{"formula": "orthorhombic Ba3PbO4", "sg": "Amm2, no. 38", "xc": "DFT-r2SCAN", "formation energy [eV/atom]": -2.46}
{"formula": "orthorhombic VPdPt", "sg": "Fmm2, no. 42", "xc": "DFT-HSE06", "calculated electronic band gap [eV]": 0.00}
{"formula": "orthorhombic PbZrO3", "sg": "Amm2, no. 38", "case": "uniaxial strain ε = -0.75% along [001]", "xc": "DFT-PBEsol", "CBM effective mass [m_0]": 0.34}
{"formula": "orthorhombic Mg5TeSe4", "sg": "Immm, no. 71", "case": "biaxially strained by +2% in the (100) plane, cell otherwise fixed", "xc": "DFT-r2SCAN", "remark": "doubtful", "CBM effective mass [m_0]": 0.29}
{"formula": "tetragonal LaIr2Sn2", "sg": "I4/mmm, no. 139", "xc": "optB86b-vdW", "N(E) within ~0.2 eV of E_F [states/eV per atom]": 0.449}
{"formula": "monoclinic MgPbZn2Se2S2", "sg": "Cm, no. 8", "xc": "DFT-r2SCAN", "minimum optical phonon frequency ω_min at the Γ point (imaginary modes negative) [1/cm]": 29.59, "average ε_∞": 7.020, "n_avg (long-wavelength limit, mean over directions)": 2.650}
{"formula": "monoclinic Sr3MoO6", "sg": "C2/m, no. 12", "case": "uniaxial strain ε = -2.25% along [010]", "xc": "DFT-PBEsol", "volume per atom [Å3/atom]": 14.5}
{"formula": "delta-MoN", "sg": "P63mc", "case": "at 20 GPa", "xc": "SOGGA", "N(E) within ~0.4 eV of E_F [states/eV per atom]": 0.385}
{"formula": "monoclinic Pb3SnTe3S", "sg": "Cm, no. 8", "xc": "DFT-PBEsol", "remark": "doubtful", "hole effective mass m_h* harmonically averaged over directions [m_0]": 0.116}
{"formula": "Nb", "xc": "DFT-PBEsol", "bulk elastic modulus [GPa]": 181, "expt.": "bulk modulus = 170 GPa"}
{"formula": "trigonal Ga3AlPAs3", "sg": "P3m1, no. 156", "case": "(10-10) biaxial strain, ε = +1%", "xc": "CHGNet 0.3.0 (machine-learned potential)", "volume per atom [Å3/atom]": 23.0}
{"formula": "monoclinic Pt2Sn3", "sg": "P21/m, no. 11", "case": "biaxially strained by +3% in the (010) plane, cell otherwise fixed", "xc": "r²SCAN+rVV10", "N(E) within ~0.2 eV of E_F [states/eV per atom]": 0.397}
{"formula": "monoclinic CrBiS2", "sg": "C2/m, no. 12", "xc": "r²SCAN+rVV10", "net spin moment [μ_B/atom]": 0.00}
{"formula": "monoclinic C6H5NO3", "sg": "P21/m, no. 11", "xc": "HSE06+D3", "calculated electronic band gap [eV]": 3.92}
{"formula": "Ba3ZnSe4", "sg": "R-3c", "xc": "DD-PBE0", "calculated electronic band gap [eV]": 2.72}
{"formula": "rhombohedral Ti4Ir3", "sg": "R-3, no. 148", "xc": "DFT-PBEsol", "formation energy [eV/atom]": -0.78}
{"formula": "tetragonal SnB2Te4", "sg": "I422, no. 97", "xc": "RPA@r²SCAN", "remark": "doubtful: it includes the strain energy of another functional's geometry", "formation energy [eV/atom]": 0.12}
{"formula": "monoclinic ZnTi2Te4", "sg": "C2/m, no. 12", "xc": "DFT-PBEsol", "N(E) within ~0.2 eV of E_F [states/eV per atom]": 0.781, "shear modulus (VRH average) [GPa]": 26.64, "aggregate Young's modulus Y (VRH) [GPa]": 69.11, "Poisson's ratio (Hill)": 0.297, "longitudinal wave velocity of the polycrystalline aggregate [km/s]": 3.699, "polycrystalline transverse sound velocity [km/s]": 1.988}
{"formula": "cubic Ag3PSe4", "sg": "P-43m, no. 215", "xc": "DFT-r2SCAN", "N(E) within ~0.2 eV of E_F [states/eV per atom]": 0.116, "shear modulus (VRH average) [GPa]": 10.40, "aggregate Young's modulus Y (VRH) [GPa]": 29.21, "C11 [GPa]": 60.26, "C12 [GPa]": 46.32, "C44 [GPa]": 13.60}
{"formula": "orthorhombic V5Rh6Ni", "sg": "Immm, no. 71", "xc": "DFT-r2SCAN", "volume per atom [Å3/atom]": 13.2}
{"formula": "monoclinic BaTeF6", "sg": "C2, no. 5", "xc": "WC", "volume per atom [Å3/atom]": 16.0, "expt.": "BaTeF6 (Fdd2): volume = 16.11 Å³/atom (diffraction)"}
{"formula": "tetragonal Cs2TeCl4Br2", "sg": "I4/mmm, no. 139", "xc": "DFT-PBEsol", "C13 [GPa]": 8.05, "C33 [GPa]": 16.69, "C44 [GPa]": 7.40, "Poisson's ratio (Hill)": 0.264, "longitudinal wave velocity of the polycrystalline aggregate [km/s]": 2.235, "polycrystalline transverse sound velocity [km/s]": 1.266}
{"formula": "monoclinic TaNbO5", "sg": "Pm, no. 6", "xc": "DFT-PBEsol", "remark": "doubtful", "CBM effective mass [m_0]": 0.54}
{"formula": "Ge2SeTe", "case": "isolated sheet, biaxially strained in plane by -1.5%", "xc": "GW (G0W0@r²SCAN)", "calculated electronic band gap [eV]": 0.70}
{"formula": "trigonal SrFeCr2O8", "sg": "P-3m1, no. 164", "case": "uniaxial strain ε = +1% along [11-20]", "xc": "HSE12s", "calculated electronic band gap [eV]": 0.00}
{"formula": "tetragonal SrLa2Te2F4", "sg": "I4/mmm, no. 139", "xc": "OFR2", "volume per atom [Å3/atom]": 20.5}
{"formula": "triclinic SnSiGeO6", "sg": "P1, no. 1", "xc": "DFT-r2SCAN", "CBM effective mass [m_0]": 0.48}
{"formula": "tetragonal HfMn2Ni9", "sg": "P4/mmm, no. 123", "case": "uniaxial strain ε = -0.75% along [100]", "xc": "DFT-PBEsol", "net spin moment [μ_B/atom]": 0.73}
{"formula": "hexagonal Mn3Ge", "sg": "P63/mmc, no. 194", "case": "uniaxial strain ε = +0.8% along [1-100]", "xc": "EV93", "N(E) within ~0.2 eV of E_F [states/eV per atom]": 0.837, "DOS spin polarization near E_F [%]": 13.87, "largest single-site spin moment (m_max) [μ_B]": 1.636, "expt.": "Mn3Ge (P63/mmc): ordered moment = 2.5 μB (for Mn, roughly, at 100 K, by neutron diffraction, on a powder)"}
{"formula": "trigonal Sn3Ge12Pb", "sg": "P3m1, no. 156", "case": "uniaxial strain ε = -1% along [11-20]", "xc": "DFT-r2SCAN", "strain averaged over the two transverse directions [%]": 0.249}
{"formula": "orthorhombic MgV2O4", "sg": "Cmcm, no. 63", "case": "AFM stacking of FM (010) layers", "xc": "DFT-HSE06", "remark": "doubtful", "calculated electronic band gap [eV]": 2.19}
{"formula": "wurtzite MgTe", "sg": "P63mc", "case": "-3% uniaxial strain along [11-20]", "xc": "DFT-PBEsol", "volume per atom [Å3/atom]": 33.1, "expt.": "unstrained MgTe (P63mc): volume = 32.42 Å³/atom (diffraction)"}